orthorhombic InGaPAs in #25, -1.2% uniaxial strain along [001] | DFT (LDA) | energy relative to the unstrained structure 0.746 meV per atom | uniaxial normal stress (compression negative) -0.821 GPa
tetragonal Ti-Cu-Ga compound TiCu₂Ga in #123 | DFT (r2SCAN) | ρ(300 K) 27.1 μΩ·cm
tetragonal CsAgS (cesium silver sulfide) in #129 | r2SCAN0 | computed band gap E_g 2.89 eV
hexagonal K₂HfH₆ (potassium hafnium hydride) in #189 | DFT (PBEsol) | computed minimum direct band gap 3.991 eV
Cu10InSn in C2/m, -0.8% biaxial strain in the (010) plane | DFT (r2SCAN) (remark: without LO-TO splitting) | highest-frequency Γ mode without LO–TO splitting 241 cm-1
orthorhombic LaAgO₃ (lanthanum silver oxide) in #40 | DFT (r2SCAN) (remark: without LO-TO splitting) | highest-frequency Γ mode without LO–TO splitting 617 cm-1
rhombohedral ScKSe₂ (scandium potassium selenide) in #160 | DFT (PBEsol) | lowest ω_opt(Γ) (< 0 if imaginary) 62.98 cm-1 | direction-averaged optical dielectric constant 6.204 | orientationally averaged refractive index in the long-wavelength limit 2.491 | extraordinary minus ordinary refractive index -0.542
antifluorite distrontium silicide, +0.8% biaxial strain in the (001) plane | DFT (PBEsol) | computed band gap E_g 0.22 eV
tetragonal Ga₂AlP₂As in #119 | GFN1-xTB (tight binding) (remark: without LO-TO splitting) | highest-frequency Γ mode without LO–TO splitting 370 cm-1
monoclinic Ag-Au-Cu compound Ag₂AuCu₂ in #8 | DFT (PBEsol) | bulk modulus K 146 GPa
trigonal Sc₃VP₄ (scandium vanadium phosphide) in #156 | DFT (PBEsol) | bulk modulus K 118 GPa
tetragonal MgHgSi₂As₄ in #82, on the lattice of MgHgSi2P4 | DFT (r2SCAN) | mean nearest-neighbor separation 2.337 angstrom | As-site bond length averaged over the 4 nearest neighbours 2.397 angstrom
MoP in Cmcm | DFT (r2SCAN) | computed band gap E_g 0.00 eV [experiment: MoP (P-6m2): band gap = 0 eV (a metal, no gap)]
orthorhombic Zr-Ni-Sn compound Zr₂Ni₂Sn in #65, -0.75% biaxial strain in the (010) plane | SevenNet-l3i5 (machine-learned potential) | cell volume per atom 17.6 Å3/atom [experiment: unstrained Zr2Ni2Sn (P4/mbm): volume = 17.05 Å³/atom (diffraction)]
orthorhombic TaWGe₂Si₂ in #65 | PET-OMAD-S (machine-learned potential) | cell volume per atom 14.6 Å3/atom
rhombohedral InGa₄P₃As₂ in #160 | hybrid DFT (HSE06) | computed band gap E_g 1.57 eV
monoclinic ordered Ba₀.₅Ca₀.₅N₂ in #5 | hybrid DFT (HSE06) | cell volume per atom 15.7 Å3/atom
tetragonal Ba-Cd-Au-Ga compound BaCdAu₂Ga in #119 | DFT (PBEsol) | bulk modulus K 66 GPa
YZnSi in I41md | DFT (r2SCAN) | c-axis resistivity scaling figure of merit (ρ_0λ) 17.45 10⁻¹⁶ Ω m²
chalcopyrite-type zinc germanium diphosphide | SevenNet-0 (machine-learned potential) (remark: without LO-TO splitting) | highest-frequency Γ mode without LO–TO splitting 307 cm-1 [experiment: highest zone-centre phonon = 399 cm⁻¹ (optical phonon spectroscopy)]
tetragonal Hf-Ag-Cu compound Hf₂AgCu in #123 | PET-OMAD-S (machine-learned potential) (remark: without LO-TO splitting) | highest-frequency Γ mode without LO–TO splitting 166 cm-1
monoclinic KAgAcScSe₄ in #10 | DFT (r2SCAN) (remark: doubtful: the cell and its end members may not have kept one structure) | ΔH_mix relative to K₂AcScSe₄ (P2/m) and Ag₂AcScSe₄ (P2/m) -0.681 meV per atom
hexagonal Hf-Ni-Al compound HfNi₆Al in #187 | rev-vdW-DF2 | density of states within about 0.2 eV of the Fermi energy 0.834 states/eV per atom
Ba3OS2 in P-3m1 | BEEF-vdW | cell volume per atom 29.4 Å3/atom
SnPbGe4S2Te4 in Cm | DFT (PBEsol) | mean nearest-neighbour (NN) distance of tin for a coordination number of 3 2.711 angstrom | mean nearest-neighbour (NN) distance of lead for a coordination number of 3 2.839 angstrom
hexagonal KGaGe (potassium gallium germanide) in #194 | DFT (PBEsol) (remark: doubtful: the gap is so narrow that the bands may be inverted) | hole conductivity effective mass (directional harmonic mean) 0.039 m_e
BC8 elemental silicon, +1% biaxial strain in the (110) plane | DFT (r2SCAN) (remark: doubtful: differences from other cells or methods may come from unequal k-meshes, smearings or other settings) | lowest ω_opt(Γ) (< 0 if imaginary) 175.2 cm-1
Cs3AgO in P63/mmc | r2SCAN+D4 | computed band gap E_g 1.75 eV
tetragonal Au₂MgSiTe₄ in #82 | PBE0+SOC | computed band gap E_g 1.34 eV
CaScNi2Ga2 in P-3m1 | DFT (r2SCAN) (remark: without LO-TO splitting) | highest-frequency Γ mode without LO–TO splitting 249 cm-1
tetragonal Ta-V compound Ta₃V₂ in #139 | hybrid DFT (HSE06) (remark: without LO-TO splitting) | highest-frequency Γ mode without LO–TO splitting 229 cm-1
trigonal VSnS₂Se₂ in #164, -2% biaxial strain in the (0001) plane | rVV10 | lattice strain perpendicular to the (0001) planes 1.759 %